collapsed tetragonal CaFe2As2: calculated and measured properties

### Lattice constant c
| source | value | notes |
|---|---|---|
| experiment | 11.714 Å | tetragonal ThCr2Si2-type, powder X-ray diffraction |
| PBEsol | 10.2 Å | calculated |

### Lattice constant a
| source | value | notes |
|---|---|---|
| experiment | 3.872 Å | - |
| experiment | 3.879 Å | tetragonal ThCr2Si2-type, single crystal, 300 K, single-crystal neutron diffraction |
| PBEsol | 3.936 Å | calculated |

### Plasma energy
| source | value | notes |
|---|---|---|
| experiment | 1.86 eV | single crystal, in the basal plane, 300 K, ab-plane reflectance |
| PBEsol | 3.187 eV | calculated |